- Al₂Ag₂Mg (C2/m), under biaxial strain of +3.6% in the (001) plane, other dimensions fixed: EAM (force field) (remark: doubtful: it relaxed to a cell whose proportions differ from the given one's by over 8%; without LO-TO splitting) highest optical phonon frequency at Γ 212 cm⁻¹
- Al₃Ga₄PAs₆ (R3m), using the In₄Al₃PAs₆ cell parameters: DFT-r2SCAN (remark: without LO-TO splitting) highest optical phonon frequency at Γ 364 cm⁻¹
- GaKO₂ (P6₃/mmc): MACE-MPA-0 (machine-learned potential) (remark: without LO-TO splitting) highest optical phonon frequency at Γ 555 cm⁻¹
- H₄NF-III, +4.5% shear, axes [110] and [001]: DFT-HSE06 (remark: without LO-TO splitting) highest optical phonon frequency at Γ 3282 cm⁻¹; vs lab value: unstrained H4NF (P63mc): highest zone-centre phonon 2876 cm⁻¹ (powder, Raman spectroscopy)
- Ge₃Si₂C (P3m1), (101̄0) in-plane biaxial strain of +0.5%: GFN1-xTB (tight binding) (remark: without LO-TO splitting) highest optical phonon frequency at Γ 696 cm⁻¹
- YRb₃Cl₆ (R3̄): DFT-PBEsol (remark: without LO-TO splitting) highest optical phonon frequency at Γ 262 cm⁻¹
- AlGaInN₃ (P3m1), at a pressure of 2.5 GPa: DFT-PBEsol (remark: without LO-TO splitting) highest optical phonon frequency at Γ 755 cm⁻¹
- ScNa₂Cl₅ (P4/mmm): DFT-r2SCAN (remark: without LO-TO splitting) highest optical phonon frequency at Γ 384 cm⁻¹